r2SCAN+D4 gives Be1 Na2 Se4 Si1 (I-4) (remark: doubtful: it includes the strain energy of another functional's geometry) an E_f of -0.97 eV atom⁻¹.
Stillinger-Weber (force field) predicts that Cd2 Se3 Zn1 (P3m1) (-2% uniaxial strain along [0001]) has a strain-induced change in total energy of 2.698 meV/atom and a stress along the uniaxial loading direction (positive for tension) of -1.676 GPa.
LDA predicts that Ca1 Ni1 P2 Pd1 (I-4m2) (+2.4% uniaxial strain along [001]) has a calculated energy gap of 0.00 eV.
r2SCAN gives Ge1 Rb2 S4 Zn1 (I-42m) (on the lattice of Rb2ZnGeSe4) a frequency of the lowest Γ-point optical mode (negative values denote imaginary frequencies) of 24.05 cm⁻¹.
HSE06 predicts that Cd1 S1 Se1 Zn1 (Cm) (+0.5% biaxial strain in the (001) plane) has a calculated lowest direct band-gap energy E_dir of 2.142 eV. In experiments on Cd0.5Zn0.5S0.5Se0.5 (wurtzite, P63mc), the band gap is 2.45 eV (film, 300 K, optical transmission).
r2SCAN+D4 gives Cd2 Hg2 S3 Te1 (Pc) an E_f of -0.49 eV atom⁻¹.
OFR2 gives F6 W1 Yb1 (Fm-3m) an E_f of -2.95 eV atom⁻¹.
PBEsol predicts that As2 Ca1 Sn1 (I-42d) has an electron effective mass m* of 0.12 m_0.
PBEsol gives Au1 K3 Se2 (R-3c) an εs of 7.1.
SCAN+rVV10 predicts that Sb3 Sc4 Se1 (Pm-3m) has a volume per atom of 23.9 Å^3/atom.
r2SCAN gives Ba3 Ca2 S6 Sr1 (Cm) an average high-frequency dielectric constant of 4.494 and a n_avg (long-wavelength limit, mean over directions) of 2.120.
MACE-MPA-0 (machine-learned potential) predicts that Ba2 Mg1 O3 (P-3m1) has a frequency of the lowest Γ-point optical mode (negative values denote imaginary frequencies) of -98.67 cm⁻¹.
PBEsol gives In2 Na2 Se3 Te1 (C2) (remark: without LO-TO splitting) a highest optical phonon frequency at Γ of 211 cm⁻¹.
r2SCAN gives Sn2SiC (P3m1) (+2% uniaxial strain along [0001], other dimensions held) a mean nearest-neighbour (NN) spacing of 2.331 Å, a shortest C nearest-neighbour distance of 2.236 Å and a longest C–X distance (X = first-shell neighbor) of 2.341 Å.
r2SCAN predicts that Al1 Na1 Se2 (C2/c) (+1.6% biaxial strain in the (001) plane, other dimensions held) has a strain-induced change in total energy of 1.515 meV/atom and a mean in-plane stress σ∥ (positive = tensile) of 0.571 GPa.
PET-OMAD-S (machine-learned potential) gives TaIr (I41/amd) a polycrystalline shear modulus in the Voigt-Reuss-Hill approximation of 101.6 GPa, a Young's modulus E in the Hill approximation of 272.0 GPa, an elastic tensor component C11 of 386.4 GPa, an elastic tensor component C12 of 288.9 GPa, an elastic tensor component C13 of 194.9 GPa and an elastic tensor component C33 of 403.2 GPa.